First-principles data

Within GGA-PBEsol, scheelite-type barium molybdate in I4$_1$/a, No. 88 is found to have a bulk modulus B of 63 GPa. In experiments on it, the bulk modulus is 56 GPa (scheelite, high-pressure synchrotron powder X-ray diffraction).

Within HSE06+D3, L12 SnPd$_3$ in Pm-3m, No. 221 is found to have a formation enthalpy of -0.73 eV per atom.

wurtzite-stannite CdCu$_2$SiS$_4$ was studied in HSE06+D3, where its formation enthalpy equals -0.65 eV per atom.

W10O29 in P2/m was studied in r2SCANh, where its m$_{spin}$(W) equals 0.00 μB.

cristobalite-like boron phosphate was studied in r²SCAN, where its a-axis length equals 4.352 angstrom and its lattice constant c equals 6.659 angstrom. As measured, it has a = 4.342, c = 6.645 Å (tetragonal).

Within GGA-PBE, Cr$_5$Ge$_3$ in I4/mcm, No. 140 is found to have an a-axis length of 9.366 angstrom and a lattice constant c of 4.747 angstrom. In the lab, it shows a = 9.41, c = 4.78 Å (tetragonal).

Within GGA-PBEsol, epsilon-iron monosilicide in P2$_1$3, No. 198 is found to have a formation enthalpy of -0.62 eV per atom. Experiment gives it a formation enthalpy of -78.8 kJ/mol (298.15 K).

Si (silicon) was studied in r2SCAN+rVV10, where its calculated electronic band gap equals 0.73 eV. As measured, it has a band gap of 1.1 eV (diamond structure, 0 K).